{"compound": "YGa2AlN4", "space_group": "Pmm2", "method": "hybrid DFT (HSE06)", "theoretical band gap [eV]": 2.86}
{"compound": "(001) Pd2Cu surface", "space_group": "I4/mmm", "system": "11.0 Å film", "method": "DFT-PBEsol", "theoretical band gap [eV]": 0.00}
{"compound": "(010) LaSeO3F surface", "space_group": "P2_1/m", "system": "14.7 Å film", "method": "hybrid DFT (HSE06)", "remark": "doubtful: the cells may differ in a second way, such as a distortion that only some of them made, so their differences needn't come from the stated change", "theoretical band gap [eV]": 5.63}
{"compound": "(100) BaWFeP2 surface", "space_group": "I-4m2", "system": "3.8 Å film", "method": "DFT-PBEsol", "theoretical band gap [eV]": 0.00}
{"compound": "(100) Ga2BAs2Sb surface", "space_group": "Imm2", "system": "9.7 Å film", "method": "HSEsol+SOC", "theoretical band gap [eV]": 1.30}
{"compound": "(110) Cu3BiS4 surface", "space_group": "Pmn2_1", "system": "9.9 Å film", "method": "DFT-PBEsol", "theoretical band gap [eV]": 0.00}
{"compound": "Mg2PdSn2", "system": "(101) surface slab, about 9 Å thick (on the ordered crystal's own axes)", "method": "DFT-PBEsol", "theoretical band gap [eV]": 0.00}
{"compound": "Hf4ZrCo5", "space_group": "P4/mmm", "system": "(110) surface, 8.8 Å film", "method": "DFT (r2SCAN)", "theoretical band gap [eV]": 0.00}
{"compound": "RhInBi", "space_group": "F-43m", "system": "(110) surface, 16.0 Å film", "method": "r²SCAN+SOC", "theoretical band gap [eV]": 0.00}
{"compound": "YCu4P2", "space_group": "P42/mnm", "system": "(001) surface, 9.4 Å film", "method": "HISS", "theoretical band gap [eV]": 0.00}
{"compound": "(111) vacancy-ordered double perovskite Cs2TeBr6 surface", "space_group": "Fm-3m", "system": "6.3 Å film", "measured": "bulk Cs2TeBr6 (Fm-3m): optical gap 2.2 eV (optical)", "method": "DFT (r2SCAN)", "theoretical band gap [eV]": 2.50}
{"compound": "Y2Sc5N7", "space_group": "C2/m", "method": "hybrid DFT (HSE06)", "theoretical band gap [eV]": 0.98}
{"compound": "(010) CsThS2F surface", "space_group": "P2_1/m", "system": "4.2 Å film", "method": "HSE12", "theoretical band gap [eV]": 3.94}
{"compound": "(010) UAg2Tl2Se4 surface", "space_group": "C2/m", "system": "6.3 Å film", "method": "DFT-PBEsol", "theoretical band gap [eV]": 0.00}
{"compound": "Fe2RhAu", "system": "(100) film, about 8 Å thick ({110} on the underlying tetragonal axes)", "method": "TM", "theoretical band gap [eV]": 0.00}
{"compound": "(100) FrCuF3 surface", "space_group": "I4/mcm", "system": "6.6 Å film", "method": "DFT (r2SCAN)", "theoretical band gap [eV]": 0.00}